Computed values

hybrid DFT (HSE06) run on triclinic K6F7 (No. 2) finished: calculated bandgap energy = 3.2 eV
r2SCAN+rVV10 run on tetragonal LiNb2Se (No. 129) finished: calculated bandgap energy = 0.0 eV
DFT (r2SCAN) run on orthorhombic Li4Mn2P3 (No. 44) finished: calculated bandgap energy = 0.0 eV
hybrid DFT (HSE06) run on BiTeCl (Amm2) finished: calculated bandgap energy = 0.5 eV; vs lab value: BiTeCl (P63mc): band gap 0.77 eV (an absorption edge that doping may raise slightly, at 5 K, by infrared transmission, on thin flakes)
hybrid DFT (HSE06) run on tetragonal TbAgTe2 (No. 113) (remark: 4f levels left out) finished: calculated bandgap energy = 1.4 eV
hybrid DFT (HSE06) run on CsZnAs (P63/mmc) finished: calculated bandgap energy = 1.1 eV
r2SCAN+rVV10 run on tetragonal RbClF2 (No. 123) finished: calculated bandgap energy = 3.1 eV
DFT-PBE run on hexagonal Ti2AlB2 (No. 187) finished: calculated bandgap energy = 0.0 eV
hybrid DFT (HSE06) run on trigonal LiCdI3 (No. 156) finished: calculated bandgap energy = 2.7 eV
hybrid DFT (HSE06) run on monoclinic KAgF4 (No. 12) finished: calculated bandgap energy = 4.0 eV
DFT (r2SCAN) run on tetragonal Sr2CuFeO6 (No. 123) finished: calculated bandgap energy = 0.0 eV
DFT-PBE run on FeZrOF5 (Pmc21) finished: calculated bandgap energy = 1.3 eV
r2SCAN+D4 run on monoclinic MoO2(OH)2·H2O (No. 5) finished: calculated bandgap energy = 3.3 eV
DFT-PBE run on cubic ScHfRhPt (No. 216) finished: calculated bandgap energy = 0.0 eV
DFT (r2SCAN) run on orthorhombic BaGeN2 (No. 64) finished: calculated bandgap energy = 2.7 eV
hybrid DFT (HSE06) run on rhombohedral Cs3Lu2Cl9 (No. 160) finished: calculated bandgap energy = 6.3 eV
r2SCANh run on orthorhombic LiAlSe2 (No. 33) finished: calculated bandgap energy = 4.4 eV; vs lab value: band gap 3.6 eV (powder, optical band gap)
DD-r2SCANH run on calcium ferrite-type CaAl2O4 (Pnma) finished: calculated bandgap energy = 8.4 eV
hybrid DFT (HSE06) run on trigonal Sr2MgF6 (No. 164) finished: calculated bandgap energy = 9.4 eV
DFT-PBE run on YNiP (P63/mmc) finished: calculated bandgap energy = 0.0 eV
r2SCANh run on tetragonal RhSbO4 (No. 109) finished: calculated bandgap energy = 1.8 eV
GW (G0W0 from r2SCAN) run on Bi4Te3Se3 (R3m), start: r²SCAN finished: calculated bandgap energy = 0.7 eV
hybrid DFT (HSE06) run on orthorhombic CaLa4ON4 (No. 44) finished: calculated bandgap energy = 1.5 eV
DFT-PBE run on tetragonal LaFe3Si (No. 129) finished: calculated bandgap energy = 0.0 eV
hybrid DFT (HSE06) run on TlAuI3 (P21/c) finished: calculated bandgap energy = 0.6 eV
DFT-PBE run on monoclinic HoCrN3 (No. 15) (remark: 4f levels left out) finished: calculated bandgap energy = 1.4 eV
r2SCAN+rVV10 run on trigonal LuHfN2Cl (No. 156) finished: calculated bandgap energy = 2.4 eV
hybrid DFT (HSE06) run on orthorhombic K2MnTe2 (No. 72) finished: calculated bandgap energy = 3.2 eV
DFT (r2SCAN) run on tetragonal Li2PdO2 (No. 115) finished: calculated bandgap energy = 0.2 eV
r2SCAN+rVV10 run on orthorhombic RaBaSiS4 (No. 62) finished: calculated bandgap energy = 3.3 eV
hybrid DFT (HSE06) run on trigonal Zr2TiS6 (No. 162) finished: calculated bandgap energy = 1.4 eV
an optimally tuned hybrid run on alpha-Al2O3 (No. 167) finished: calculated bandgap energy = 9.9 eV; vs lab value: band gap 8.8 eV